## monoclinic GaCu2Y2 (010) in C2/c, monoclinic, 8.1 Å thick layer
r2SCAN+SOC results
work function: 3.39 eV

## CrPd4Au4 in I4/mmm, (100) surface, 8.4 Å film
HSEsol results
remark: not the ground state
work function: 4.94 eV

## tetragonal AgRuScY (110) in P4mm, tetragonal, 4.7 Å thick layer
r2SCAN+rVV10 results
work function: 3.49 eV

## hexagonal TiTe2 in P63mc, hexagonal, two-dimensional crystal, 1-layer
r2SCAN+D3(BJ) results
work function: 4.92 eV
experiment: TiTe2 (1T-CdI2 type, P-3m1): work function = 5.5 eV ((001) face, very-low-energy electron diffraction)

## Ta4WC5 in I4/mmm, (001) surface, 11.0 Å film
r2SCAN+SOC results
remark: doubtful
work function: 3.46 eV

## trigonal Al2Ta3ZrC2 (11-20) in P3m1, trigonal, 4.7 Å thick layer
HISS results
work function: 3.79 eV

## GdPtP in P-6m2, (11-20) surface, 8.2 Å film
HSE06 hybrid DFT results
work function: 3.82 eV

## Ni3Al2 in Fdd2, (100) surface, 6.3 Å film
DFT-LDA results
remark: doubtful: the cells may differ in a second way, such as a distortion that only some of them made, so their differences needn't come from the stated change
work function: 4.89 eV

## hexagonal Ag3Y3Si2Ge (10-10) in P-62m, hexagonal, 12.1 Å thick layer
GGA-PBEsol results
work function: 2.96 eV

## NbMo4 in Fmmm, (010) surface, 4.5 Å film
HISS results
work function: 4.62 eV

## hexagonal SnNi (10-11) in P6/mmm, hexagonal, 11.4 Å thick layer
DFT-LDA results
work function: 4.76 eV

## orthorhombic AlPd2Sr (010) in Pmmn, orthorhombic, 10.3 Å thick layer
mBEEF results
work function: 3.79 eV

## cubic MoV (110) in Fd-3m, cubic, 4.3 Å thick layer
r2SCAN+D3(BJ)-ATM results
work function: 4.61 eV

## Fe2Co2PtNi in P-3m1, (11-20) surface, 8.1 Å film
GGA-PBEsol results
work function: 5.09 eV

## monoclinic Cu5Ru (100) in C2/m, monoclinic, 7.7 Å thick layer
GGA-PBEsol results
work function: 4.83 eV

## orthorhombic AgY2Se (001) in Cmcm, orthorhombic, 4.1 Å thick layer
GGA-PBEsol results
work function: 3.33 eV

## trigonal In2CuNiPd (11-20) in P3m1, trigonal, 4.3 Å thick layer
r2SCAN meta-GGA results
work function: 4.42 eV

## orthorhombic Rh3Zr3Hf2 (100) in Immm, orthorhombic, 6.8 Å thick layer
HSE06 hybrid DFT results
work function: 3.63 eV

## UMoC2 in Pnma, (001) surface, 11.0 Å film
HSE06 hybrid DFT results
work function: 4.97 eV

## monoclinic Ag2Te2S (010) in C2/m, monoclinic, 8.5 Å thick layer
DFT-LDA results
work function: 5.16 eV

## orthorhombic Ti5Te (100) in Cmmm, orthorhombic, 6.0 Å thick layer
GGA-PBEsol results
work function: 3.90 eV

## tetragonal Ru4TiGe3 (100) in I4/mmm, tetragonal, 10.6 Å thick layer
GGA-PBEsol results
work function: 4.78 eV

## MnRh2Sb in I4/mmm, (100) surface, 8.2 Å film
r2SCAN+rVV10 results
work function: 4.51 eV

## tetragonal Al5Fe3 (110) in P4/mmm, tetragonal, 10.4 Å thick layer
r2SCAN meta-GGA results
remark: doubtful
work function: 4.52 eV

## orthorhombic InNi4Sb (010) in Cmcm, orthorhombic, 8.7 Å thick layer
v2-sregTM results
work function: 4.11 eV

## AlCa2Si, (010)-oriented slab, slab thickness of about 11 Å, indexed in the ordered cell, Ca atoms nearest the surface replaced with Zr
DFT-LDA results
work function: 3.79 eV

## MgScNi in P-62m, (10-10) surface, 12.1 Å film
DFT-LDA results
work function: 3.56 eV

## trigonal Ni2CoV3Si3 (11-20) in P3m1, trigonal, 5.6 Å thick layer
HSE06 hybrid DFT results
work function: 4.43 eV

## monoclinic Cu2NiRh (010) in C2/m, monoclinic, 7.7 Å thick layer
r2SCAN meta-GGA results
remark: doubtful
work function: 4.50 eV

## CuRuYLa, (110)-oriented slab, roughly 7 Å in thickness, outermost Cu sites occupied by Ag
r2SCAN meta-GGA results
work function: 3.24 eV

## La2Mn2CGe2 in C2/m, (010) surface, 4.1 Å film
HISS results
remark: doubtful
work function: 2.98 eV

## tetragonal NiIrSrSb2 (100) in P4/nmm, tetragonal, 6.8 Å thick layer
GGA-PBEsol results
work function: 3.85 eV